Simulation summary

CoNb2O6 [#60]
functional: HSEsol
cell parameter a: 14.020 angstrom
length of lattice vector b: 5.673 angstrom
cell parameter along the c axis: 4.993 angstrom
experiment: a = 14.148, b = 5.712, c = 5.045 Å (diffraction, on the paper's own axes)